Simulation summary

At the hybrid DFT (HSE06) level, a Pb_Si center in cubic calcium metasilicate perovskite (Pm-3m, no. 221) (substitution level 1/8) shows a computed widest gap near the Fermi level of 4.082 eV and a computed gap between filled and empty levels of 4.082 eV.
According to B1WC, GeSi6Sn (P3m1, no. 156) has a computed widest gap near the Fermi level of 0.594 eV and a computed gap between filled and empty levels of 0.594 eV.
According to HISS, a Cr_Ge center in HfGeO4 (hafnium germanate) (I4_1/a, no. 88) (substitution level 1/4) has a computed widest gap near the Fermi level of 4.709 eV, a computed gap between filled and empty levels of 4.709 eV, a net spin moment of the cell of 2 μB and a largest spin moment on one atom of 1.686 μB.
According to HSE06+D3(BJ), ZrI4 (C2/c) has a computed widest gap near the Fermi level of 2.659 eV and a computed gap between filled and empty levels of 2.659 eV.
According to hybrid DFT (HSE06), a neutral Zn-on-Cd antisite in CdZnTe2 (P3m1) (36-atom cell) has a computed widest gap near the Fermi level of 1.634 eV and a computed gap between filled and empty levels of 1.634 eV.
According to GFN1-xTB (tight binding), a V_Pt^{0} center (next to 2 S and 4 Se) in a sheet of Pt2SSe3 (calculated in a cell of 24 atoms) has a computed widest gap near the Fermi level of 0.567 eV and a computed gap between filled and empty levels of 0.567 eV.
At the optPBE-vdW level, Ga2In2Se3Te (Cm, no. 8) shows a computed widest gap near the Fermi level of 0.436 eV and a computed gap between filled and empty levels of 0.436 eV.
According to DFT (PBEsol), a Te_S center in chalcopyrite copper aluminum disulfide (substitution level 1/16) has a computed widest gap near the Fermi level of 1.527 eV and a computed gap between filled and empty levels of 1.527 eV. Experiment gives undoped CuAlS2 (I-42d) a band gap of 3.5 eV (optical absorption and thermoreflectance).